DFT results

CHGNet 0.3.0 (machine-learned potential) predicts that a 2D form of Hf2ZrS2Se4 (uniaxial strain ε_yy = +1.5%, y in-plane and ⊥ shortest lattice vector) has an energy relative to the unstrained cell of 0.743 meV/atom and a uniaxial stress, positive in tension of 0.374 N/m.
SevenNet-l3i5 (machine-learned potential) gives PrSmO3 (P2/m, no. 10) an energy of formation of -3.35 eV per atom.
HSE predicts that CuCrS2 (R3m) (+3% biaxial strain in the (0001) plane) has a largest spin moment on one atom of 3.096 μB. When unstrained CuCrS2 (R3m) is measured, the ordered moment is 2.37 μB (for Cr, by neutron diffraction).
HSE06@PBE gives Sn2BiNbO6 (Pmm2, no. 25) (fixed Pb2BiNbO6 cell) a computed smallest direct gap of 2.693 eV.
PET-OMAD-S+D3(BJ) (machine-learned potential) predicts that Sn2SSe3 (Pm) (+2.4% uniaxial strain along [001]) has a volume of 22.9 Å³ per atom.
rev-vdW-DF2 gives BiSbSe2Te (P2/m, no. 10) an energy of formation of -0.25 eV per atom.
rev-vdW-DF2 gives Ge2Ga2O5 (P-3m1, no. 164) a mean electron mass of 0.97 electron masses.
GGA-PBE gives TiGe (F-43m, no. 216) (fixed PbGe cell) a mean distance to the nearest neighbour of 2.788 Å and a mean distance from the Ti site to its 4 nearest neighbours of 2.788 Å.
GGA-PBE predicts that a 2D form of TeMoO6 (remark: doubtful) has a work function of 9.42 eV.
GGA-PBE gives Lu3Sc5Te (P-62m, no. 189) a computed band gap of 0.00 eV.
GGA-PBEsol predicts that cubic CsGeCl3 (Pm-3m) has a volume of 28.3 Å³ per atom.
GGA-PBE gives SrAl2HfO6 (Imm2, no. 44) (+1.6% biaxial strain parallel to (001)) a hole mass (harmonic mean over directions) of 1.226 m_e, an energy relative to the unstrained cell of 4.486 meV/atom and a mean in-plane stress, positive in tension of 4.409 GPa.